crystal, symmetry, system, experiment, theory, remark, result
GaInCu2Se2Te2, C2, (001) plane strained biaxially by +3%, -, r²SCAN, doubtful: the gap is so narrow that the bands may be crossed or inverted, calculated bandgap energy 0.1 eV
AlB2-type TiB2, P6/mmm, -, "formation enthalpy = -77.4 kcal/mol (298 K, oxygen bomb calorimetry)", r²SCAN, -, E_form -1.1 eV/atom
Sr4Ba3O7, Immm, "ε_[001] = -3.6%, uniaxial", -, HSE06, -, calculated bandgap energy 3.8 eV
Ta2GaC MAX phase, P63/mmc, +1.2% uniaxial strain along [1-100], -, OFR2, -, average DOS within approximately ±0.2 eV of the Fermi level 0.392 states/eV per atom
InAl3SbAs3, P3m1, -, -, HSE06, -, calculated bandgap energy 1.2 eV
Cu3Ti, P6_3/mmc, -, -, PBEsol, -, calculated bandgap energy 0.0 eV
rhombohedral TiBaO3, -, "ε = +2.25% along [11-20], all other strain components zero", "unstrained TiBaO3 (R3m): highest zone-centre phonon = 522 cm⁻¹ (single crystal, Raman scattering)", PBEsol, without LO-TO splitting, highest optical phonon frequency at Γ 517 cm-1
Ba2Zn3Sn, Pmm2, -, -, PET-OMat-S (machine-learned potential), -, isotropic shear modulus μ (Hill approximation) 11.28 GPa; VRH-averaged elastic modulus E 29.96 GPa; Poisson's ratio (Voigt–Reuss–Hill average) 0.328; aggregate compressional wave velocity V_P 2.906 km/s; aggregate shear-wave velocity V_S 1.470 km/s; θ_D from the mean sound velocity 155.8 K
L12 FePt3, Pm-3m, -, volume = 14.42 Å³/atom (diffraction), PET-OMat-S (machine-learned potential), not the ground state, atomic volume 15 Å^3/atom
TaInO4, C2/m, "ε_[010] = +1.5%, uniaxial", -, r²SCAN, -, lowest Γ-point phonon frequency excluding acoustic modes (imaginary reported as negative) 59.50 cm-1; mean electronic dielectric constant ε_∞ 3.923; direction-averaged n(0) 1.981
CaBaSi4, I-4m2, -, -, r²SCAN, -, calculated bandgap energy 0.0 eV
Au3Pt2Ba, Cmmm, -, -, PET-OMat-S (machine-learned potential), -, bulk modulus K 104 GPa
SnSc2Te, R3m, -, -, revTPSS, -, average DOS within approximately ±0.2 eV of the Fermi level 0.560 states/eV per atom; mean magnitude of the group velocity on the Fermi surface 3.111 10⁵ m/s
MgZrTiO5, Cmc21, -, -, r²SCAN, doubtful, m_e* 2.50 mₑ
TlNO3, R3m, -, -, HSE06, -, calculated bandgap energy 4.9 eV
Ca2O2Cl3, C2/m, -3% uniaxial strain along [100], -, r²SCAN, -, a 12.03 Å; length of lattice vector b 4.069 Å; ρ 2.415 g/cm^3; mean nearest-neighbor separation 2.235 Å
V2ZrS4Se2, P-3m1, (0001) plane strained biaxially by -1.5%, -, HISS, -, magnetization M 0.2 μ_B/atom
Sc4Ga2N, I4/mmm, -, -, rVV10, -, average DOS within approximately ±0.2 eV of the Fermi level 0.599 states/eV per atom
ZnNiPtAg, I-4m2, -, -, LDA (VWN), -, average DOS within approximately ±0.2 eV of the Fermi level 0.608 states/eV per atom; mean magnitude of the group velocity on the Fermi surface 4.939 10⁵ m/s
MoWZrN2, Cc, -, -, MACE-MPA-0 (machine-learned potential), -, E_form -0.7 eV/atom
NbAlO4, P2/c, (100) plane strained biaxially by +2%, -, HSE06, -, calculated bandgap energy 4.6 eV
Zn2CaO3, P31m, -, -, CAM-B3LYP, -, calculated smallest valence-to-conduction band gap at the same k-point 6.221 eV
YNaO2, P6_3/mmc, "ε = +2% along [11-20], all other strain components zero", -, HSE06, -, calculated bandgap energy 5.3 eV
SrCa5P3At3, Cm, -, -, DD-r2SCANH, -, calculated bandgap energy 3.0 eV